Computed values

LaW₂Al₄ (I4/mmm) by PBEsol (remark: without LO-TO splitting) -> highest zone-center phonon frequency 368 cm-1
HfTaTi₂N₄ (Cmmm) by PBEsol (remark: without LO-TO splitting) -> highest zone-center phonon frequency 634 cm-1
K2NiF4-type rubidium tetrafluorozincate by HSE06 (remark: without LO-TO splitting) -> highest zone-center phonon frequency 345 cm-1
NaRbK₂OI₂ (I4mm) by r²SCAN -> density 3.161 g/cm³, mean distance to the nearest neighbour 2.787 Å, lattice constant a 5.296 Å, lattice constant c 17.09 Å, mean distance from the Na site to its first shell of neighbours 2.207 Å
HfV₃C₂N₂ (Pmmm) by HSE06 -> calculated band gap 0.00 eV
HfPt₂Si₂ (I4/mmm) by MACE-MPA-0 (machine-learned potential) -> elastic constant C11 140.5 GPa, elastic constant C12 256.7 GPa, elastic constant C13 195.3 GPa, elastic constant C33 354.8 GPa, elastic constant C44 42.67 GPa
CrB-type YSi (Cmcm), +3% biaxial strain in the (100) plane by vdW-DF3-opt2 -> volume 22.3 Å³/atom
BaAuAlGe2 (I4mm) by r2SCAN+SOC -> formation energy -0.52 eV/atom
PoGa₂S₄ (I4/m) by optB88-vdW -> hole mass (harmonic mean over directions) 0.777 m_e, shear modulus (Hill average) 21.37 GPa, Young's modulus (Hill average) 50.94 GPa, elastic constant C11 57.04 GPa, elastic constant C12 -1.39 GPa, elastic constant C13 14.16 GPa
SrCo3Al2 (P6/mmm) by SevenNet-0 (machine-learned potential) -> volume 16.0 Å³/atom
Cr₄Ru (I4/m), ε_biax = +2% in the (001) plane by PBEsol -> density of states within about 0.2 eV of the Fermi level 1.165 states/eV per atom, energy relative to the unstrained cell 14.46 meV/atom, mean in-plane stress, positive in tension 9.665 GPa
OBr₂ (I4₁/amd) by r2SCAN+D3(BJ) (remark: doubtful: two programs disagree under rVV10) -> mean distance to the nearest neighbour 1.882 Å, mean distance from the Br site to its first shell of neighbours 1.882 Å
RbYSeTe (R3m) by SevenNet-0 (machine-learned potential) -> bulk modulus 30 GPa
Ba2RhTaO6 (Fm-3m) by LDA -> Poisson's ratio (Hill average) 0.274, longitudinal speed of sound in a polycrystal 6.366 km/s, transverse speed of sound in a polycrystal 3.554 km/s, elastic Debye temperature 504.2 K
PdPt2Sb2 (R-3m), -1% uniaxial strain along [1-100] by PBEsol -> lowest optical phonon at the zone centre (negative if imaginary) 75.08 cm⁻¹
Hg₆S₃Se₂Te (P3m1) by r2SCAN+rVV10 -> formation energy -0.20 eV/atom
LuZr₃N₄ (Cmmm) by HSE06 -> density of states within about 0.2 eV of the Fermi level 0.239 states/eV per atom
dicopper tin trisulfide (Imm2) by r2SCAN-L -> density of states within about 0.2 eV of the Fermi level 0.055 states/eV per atom
In₄N₃Sb (Pmm2) by HSE06 -> formation energy 0.25 eV/atom
Hf₄Ga₃Si₅ (Cm) by r²SCAN -> mean distance from the Hf site to its first shell of neighbours 2.877 Å
Sc2S2Te (Immm), +3% biaxial strain in the (100) plane by r²SCAN -> volume 26.4 Å³/atom
Ti₅MoN₆ (P6̄2m) by r²SCAN -> density 5.952 g/cm³, mean distance to the nearest neighbour 2.146 Å, lattice constant a 4.981 Å, lattice constant c 5.445 Å, mean distance from the Ti site to its 6 nearest neighbours 2.147 Å
ZnCd₂HgS₄ (P4̄2m) by r2SCANh -> calculated band gap 1.76 eV
Zr₂AgCu (P4/mmm) by PBEsol -> density of states within about 0.2 eV of the Fermi level 0.936 states/eV per atom, mean Fermi velocity 4.408 10⁵ m/s, shear modulus (Hill average) 43.24 GPa, Young's modulus (Hill average) 115.7 GPa, elastic constant C11 156.6 GPa, elastic constant C12 86.81 GPa
Ni₆AlSi (P4/mmm) by PET-OMat-S (machine-learned potential) (remark: without LO-TO splitting) -> highest zone-center phonon frequency 328 cm-1
Cu₄MnSe₄ (I4̄2m) by PBEsol -> bulk modulus 75 GPa
wurtzite beryllium telluride, ε_biax = +0.75% in the (112̄0) plane by GW (G0W0 from r2SCAN) -> calculated band gap 3.22 eV; vs experiment: unstrained BeTe (F-43m): band gap 2.8 eV (indirect)
Sc3FeRh2 (P4/mmm) by HSE03 (remark: doubtful) -> elastic constant C44 23.98 GPa, Poisson's ratio (Hill average) 0.392, longitudinal speed of sound in a polycrystal 4.771 km/s, transverse speed of sound in a polycrystal 2.015 km/s, elastic Debye temperature 264.3 K
CdIn₄P₄Se (R3m) by RS-DDH+SOC -> calculated smallest direct gap 1.040 eV
CuCdGaS₃ (Cm), (001) biaxial strain, ε_∥ = +3%, ε_⊥ = 0 by HSE06 -> calculated smallest direct gap 1.237 eV, energy relative to the unstrained cell 16.98 meV/atom, mean in-plane stress, positive in tension 4.037 GPa
RaAlInTe₄ (I222), +2.4% strain along the [100] axis, no transverse cell relaxation by r²SCAN -> energy relative to the unstrained cell 3.734 meV/atom, uniaxial stress, positive in tension 1.257 GPa
tetrataenite (NiFe), ε_[100] = +3%, uniaxial by TPSS -> net magnetic moment 1.64 μB/atom; vs experiment: unstrained Fe0.5Ni0.5 (alloy, Fm-3m): saturation moment per atom 1.65 μB (magnetisation)